First-principles data

PET-OMat-S (machine-learned potential) gives hexagonal WO$_3$ in P6/mmm, No. 191 a volume of 15.7 Å³ per atom. In the lab, it shows a volume of 14.99 Å³/atom (diffraction). vdW-DF-C09 predicts that LuSeCl in Pmmn, No. 59 has a volume of 26.3 Å³ per atom. r2SCAN+D4 predicts that C$_6$H$_6$Al$_2$F$_2$O$_4$ in P$\bar{1}$, No. 2 has a volume of 10.3 Å³ per atom. DFT-LDA predicts that BeZn$_3$Se$_4$ in I$\bar{4}$2m, No. 121 has a volume of 20.1 Å³ per atom. r2SCAN+rVV10 gives Ba$_5$Se$_2$I$_6$ in C2/m, No. 12 a volume of 45.9 Å³ per atom. DFT (PBEsol) predicts that NiPd$_3$Ge$_4$ in Pm, No. 6 has a volume of 15.2 Å³ per atom. DFT (PBEsol) gives RhNi$_2$Cu$_2$Al$_5$ in P4mm, No. 99 (biaxially strained by -1% in the (001) plane) a volume of 12.4 Å³ per atom. DFT-LDA predicts that TaIr3Al2 in P4/mmm has a volume of 13.8 Å³ per atom. DFT (r2SCAN) gives Ag$_2$HgPbS$_2$Te$_2$ in C2, No. 5 a volume of 29.7 Å³ per atom. DFT (r2SCAN) gives A15 Nb3Al in Pm-3n a volume of 17.4 Å³ per atom. DFT-LDA gives Al$_2$TeSe in P$\bar{3}$m1, No. 164 a volume of 26.9 Å³ per atom. r2SCAN+D4 gives TeAs2 in P-3m1 (at 1.5 GPa) a volume of 24.1 Å³ per atom. HSE06+D3 predicts that GeF$_4$ in I$\bar{4}$3m, No. 217 (at 1 GPa) (remark: doubtful: two programs disagree under rev-vdW-DF2) has a volume of 15.0 Å³ per atom. Measurements on GeF4 (I-43m) at ambient pressure find a volume of 16.50 Å³/atom (diffraction). PET-OMat-S (machine-learned potential) predicts that InGa$_3$P$_2$Sb$_2$ in Cmm2, No. 35 (+1.5% uniaxial strain parallel to [100]) has a volume of 26.9 Å³ per atom. PET-MAD-S 1.6+D3(BJ) (machine-learned potential) gives CB4Cl6O in R3m a volume of 21.3 Å³ per atom. As measured, CB4Cl6O (R3m) has a volume of 22.69 Å³/atom (292 K, diffraction). rVV10 predicts that Zr$_2$InN in P6$_3$/mmc, No. 194 has a volume of 17.9 Å³ per atom. PET-OMat-S (machine-learned potential) predicts that Sr$_2$AgTl in P2$_1$/m, No. 11 (remark: doubtful: it relaxed to a cell whose proportions differ from the given one's by over 8%) has a volume of 34.9 Å³ per atom. AM05 gives Co$_2$CuSn in Fm$\bar{3}$m, No. 225 a volume of 12.7 Å³ per atom. MEAM (force field) predicts that Cr3Si-type V$_3$Ni (-3% uniaxial strain parallel to [111]) has a volume of 13.1 Å³ per atom. DFT (r2SCAN) predicts that Hf$_2$TiRu in P4/mmm, No. 123 (biaxially strained by -0.75% in the (001) plane) has a volume of 18.1 Å³ per atom. DFT (r2SCAN) gives AgInTe2 in P21 a volume of 34.2 Å³ per atom. When AgInTe2 (I-42d) is measured, the volume is 33.02 Å³/atom (diffraction). DFT (r2SCAN) predicts that Al$_5$PSb$_4$ in I$\bar{4}$, No. 82 (at 3 GPa) has a volume of 26.2 Å³ per atom. DFT (r2SCAN) predicts that C11b MoGe$_2$ (+3% uniaxial strain parallel to [100]) has a volume of 15.3 Å³ per atom. In the lab, unstrained MoGe2 (Pnma) shows a volume of 15.65 Å³/atom (diffraction). DFT (r2SCAN) predicts that In2Ga2N3As in P3m1 (+0.8% uniaxial strain along [0001]) has a volume of 16.2 Å³ per atom.